Calculated properties

formula & space group & theory & formation energy [eV per atom] & observed \\
\hline
Sr3LaCo4O12 & Pm & r2SCAN+U & -2.09 & - \\
ZnTi(BO3)2 & P21/c & DFT (r2SCAN) & -2.57 & - \\
MgIr4ZnGa2 & P4/mmm & DFT (r2SCAN) & -0.47 & - \\
Pd$_{6}$BP & R-3 & DFT (r2SCAN) & -0.35 & - \\
Zr$_{2}$InN & Cmcm & DFT (r2SCAN) & -1.14 & - \\
CsGaHP3O10 & P2/c & DFT (r2SCAN) & -2.27 & - \\
Ca$_{2}$AuBi & P4/mmm & r2SCAN+rVV10 & -0.84 & - \\
Y$_{6}$Ir$_{5}$Zn & Immm & DFT (r2SCAN) & -0.80 & - \\
Y4PtTeSe2 & P2/m & r2SCAN+rVV10 & -1.72 & - \\
ScWC2 & P63/mmc & DFT (r2SCAN) & -0.46 & - \\
BaAgAs & P-6m2 & r2SCAN+rVV10 & -0.92 & - \\
AcPd$_{2}$F$_{8}$ & Immm & DFT (r2SCAN) & -2.50 & - \\
LaCuZnAl$_{2}$ & Imm2 & DFT (r2SCAN) & -0.42 & - \\
TlPdF$_{4}$ & C2/c & DFT (r2SCAN) & -1.70 & - \\
Sc$_{3}$PdIn$_{3}$Ge$_{2}$ & P-62m & DFT (r2SCAN) & -0.64 & - \\
Rb$_{2}$MgH$_{2}$F$_{2}$ & I4/mmm & DFT (r2SCAN) & -1.83 & - \\
A15 Nb$_{3}$Pb & - & DFT (r2SCAN) & 0.03 & formation enthalpy -41.6 kJ/mol (high-temperature direct synthesis calorimetry) \\
YMg$_{2}$Pd$_{4}$In & R-3m & DFT (r2SCAN) & -0.74 & - \\
Gd$_{3}$MgPdCd$_{2}$Ga$_{2}$ & Amm2 & DFT (r2SCAN) & -0.61 & - \\
Ti$_{2}$MoSi$_{2}$ & P4/mbm & DFT (r2SCAN) & -0.75 & - \\
CaAu2ZnGa & I-4m2 & DFT (r2SCAN) & -0.56 & - \\
Li$_{2}$CoMn$_{3}$O$_{8}$ & R-3m & r2SCAN+U & -1.94 & - \\
Rb$_{3}$Ag$_{2}$HP$_{4}$O$_{14}$ & P-1 & DFT (r2SCAN) & -1.99 & - \\
C$_{7}$H$_{6}$O$_{3}$S & P2$_{1}$/c & r2SCAN+rVV10 & -0.25 & - \\